First-principles data

Q: What does DFT (r2SCAN) give for Zr2Co5GeB2 (P4/mbm)?
A: The bulk elastic modulus is 202 GPa.

Task: estimate the DFT (r2SCAN) result for the (001) face of Al15ZrHfPa3Lu20C32 (Cm).
Answer: r2SCAN molecular adsorption energy of CH4 -0.39 eV

Task: estimate the r²SCAN+rVV10 result for Ba5Ru2O11 (C2/c).
Answer: modulus of rigidity 46 GPa and E 118 GPa

Q: What does DFT (r2SCAN) give for the (111) face of Hf7PdO16 (P1) (remark: may be polar)?
A: The surface energy per unit area is 1.42 J/m2.

Task: estimate the a hybrid's calculation of manganese's light (HSE06 ΔSCF on r²SCAN+U's structure, scaled to measurement) result for Zn2SiO4 (Pbca).
Answer: emission energy Eem of Mn²⁺ 2.05 eV

Task: estimate the DFT (r2SCAN) result for a dilute Cu solute in Ti5NbC4 (C2/m).
Answer: solution energy of Cu relative to its pure element 1.38 eV, enthalpy of solution of Cu at saturation 1.42 eV, ΔV per Cu atom 9.2 Å^3 and heat of solution at saturation minus that from the element 0.04 eV

Task: estimate the r²SCAN+U result for Ba24Co7O40C (P-4m2).
Answer: bulk elastic modulus 78 GPa

Task: estimate the derived from a search for surface states (r²SCAN) result for ordered Ga0.5Al0.5As (Pna2_1) (remark: may differ on a face or cut of like energy).
Answer: semi-local surface gap normalised to the bulk value, Eg,surf/Eg,bulk 89 %